At the r²SCAN level, orthorhombic Ca3 In11 [Immm] shows a bulk elastic modulus of 42 GPa.

According to r2SCAN+U shifted to the HSE06 gap, tetragonal F6 Mg1 Mn2 [P42/mnm] has a RI at 589 nm (polarization ⊥ c) of 1.46 and a RI at 589 nm (along c) of 1.48.

According to r2SCAN shifted to the HSE06 gap, BaSnO3 [P21/c] has a zero-frequency electronic refractive index of 1.96, a high-frequency dielectric constant of 3.83, a refractive index at 589 nm of 2.00, a birefringence Δn at long wavelengths of 0.036, a 589 nm birefringence of 0.036 and an Abbe value of 35. In experiments on BaSnO3 (Pm-3m), the refractive index is 2.07. In experiments on BaSnO3 (cubic perovskite, Pm-3m), the electronic permittivity is 3.3 (single crystal).

At the r²SCAN level, monoclinic Cl1 Cs1 O5 Se1 U1 [P21/c] shows a zz component of the Cs electric-field-gradient tensor in its principal axis system of -4.15 ×10²¹ V/m², an asymmetry parameter of the electric field gradient at Cs of 0.50, a magnitude of e²qQ/h at the Cs site of 0.344 MHz, a Cs NQR frequency ν_NQR (highest line) of 0.072 MHz, a zz component of the U electric-field-gradient tensor in its principal axis system of 88.3 ×10²¹ V/m² and an asymmetry parameter of the electric field gradient at U of 0.28.

According to r²SCAN, monoclinic Ag4 In3 Sn2 [C2/m] has a C11 of 68.5 GPa, a C12 of 48.1 GPa, a C13 of 48.9 GPa, a C22 of 82.1 GPa, a C23 of 56.5 GPa and a C33 of 75.6 GPa.

At the r2SCAN+rVV10 level, orthorhombic Br4 Ce3 La1 O4 [Amm2] shows an average electron effective mass of 2.20 mₑ.

According to r²SCAN, Pt12AgGa3 [P4/mmm] has an average Bader charge of Pt of -0.28 e, an average Bader charge of Ag of 0.33 e and an average Bader charge of Ga of 1.02 e.

At the r²SCAN level, tetragonal Cu1 La2 Pd4 Zn3 [P-4m2] shows a color coordinate L* of 78, an a* value of 0.00, a b* of 4 and a chroma C* of 4.

According to r²SCAN, tetragonal Cr1 H1 O2 Sr1 [P4/mmm] has an energy offset ΔE to the next same-spin valence band of 0.67 eV.

According to r2SCAN+rVV10, galenobismutite (PbBi2S4) has a ΔE(VB1–VB2) of 0.00 eV.

At the GW (G0W0 from r2SCAN) level, cubic Ba2 O6 Te1 Zn1 [Fm-3m] shows a calculated minimum direct energy gap of 3.11 eV, a quasiparticle residue at the top of the valence band of 0.77, a Z factor at the conduction band edge of 0.83, a calculated energy gap including spin-orbit interaction of 3.11 eV and a calculated minimum direct band gap with spin-orbit coupling of 3.11 eV. Experimentally, Ba2 O6 Te1 Zn1 (12-layer polytype, R-3m) has a band gap of 3.52 eV (powder, UV-visible absorption).

At the r²SCAN level, CoPd6Zn [P4/mmm] (remark: metallic, and in good metals electrons carry most of the heat) shows a K/μ of 3.55, a longitudinal speed of sound of 4.64 km/s, a vt of 2.10 km/s, an average sound velocity of 2.37 km/s, a Debye temperature θD of 290 K and a lower limit of lattice thermal conductivity of 0.83 W/(m K).

According to r²SCAN, monoclinic BaCm2F8 [C2/m] has an electron occupation of the 2p subshell per fluorine atom of 5.6 and a centre of gravity of the occupied F 2p states with respect to the top of the valence band of -3.47 eV.

At the r2SCAN+U level, Ba2NiPtO6 [Fm-3m] shows a DOS at the Fermi level (SOC included) of 0.34 per eV per atom.

At the r²SCAN level, trigonal ordered Ba0.5Sr0.5GaSi [P-3m1] shows an interband contribution to ε2 at 3 eV of 11 and an interband contribution to ε2 at 5 eV of 6.9.

According to r2SCAN+rVV10, rhombohedral As3 La8 Si1 Te4 [R-3m] has a reflectivity at 450 nm of 31 %, a reflectivity at 550 nm of 29 %, a reflectivity at 633 nm of 23 % and a reflectivity at 650 nm of 23 %.

According to r²SCAN, orthorhombic Al5 Ge5 Mn2 [Cmcm] has an average Bader charge of Mn of 0.16 e, an average Bader charge of Al of 1.45 e and an average Bader charge of Ge of -1.52 e.

According to r2SCAN+rVV10, CsAg2NbBr8 [P-1] has an enthalpy of formation of -0.95 eV per atom.

According to r2SCAN shifted to the HSE06 gap, monoclinic Al2 Cd1 S2 Se2 [C2] has an index of refraction along b at a wavelength of 589 nm of 2.34, a principal refractive index at 589 nm (10° from a) of 2.35 and a n (λ = 589 nm, E at 54° to c) of 2.40.

According to r²SCAN, tetragonal As2 Cl1 O4 Y1 [P4212] has a ΔE(VB1–VB2) of 0.00 eV.

According to r2SCAN+U, monoclinic Cu2 Fe2 Ge4 O13 [P21/m] has a mean Bader basin volume V_Bader of Cu of 11.1 Å^3, a mean Bader basin volume V_Bader of Fe of 8.1 Å^3, a mean Bader basin volume V_Bader of Ge of 7.5 Å^3 and a mean Bader basin volume V_Bader of O of 14.1 Å^3.

According to r2SCAN+rVV10, rhombohedral As1 La1 S1 Sr1 [R3m] has a magnitude of e²qQ/h at the La site of 14.8 MHz, a La NQR frequency ν_NQR (highest line) of 3.17 MHz, a zz component of the As electric-field-gradient tensor in its principal axis system of 2.62 ×10²¹ V/m², an asymmetry parameter of the electric field gradient at As of 0.00, a magnitude of e²qQ/h at the As site of 19.7 MHz and an As NQR frequency ν_NQR (highest line) of 9.84 MHz.

At the r2SCAN+rVV10 level, monoclinic As1 Bi2 S1 Y4 [P2/m] shows a modulus of rigidity (G) of 46.6 GPa, a modulus of elasticity in tension of 115 GPa, a Poisson's ratio ν of 0.24, a volumetric mass density of 6.84 g/cc, an incompressibility K of 73.1 GPa and a universal elastic anisotropy (AU) of 0.81.

According to r²SCAN, tetragonal Sc1 Tc2 U1 [P4/mmm] has a reflectivity at 450 nm of 57 %, a reflectivity at 550 nm of 64 %, a reflectivity at 633 nm of 61 % and a reflectivity at 650 nm of 60 %.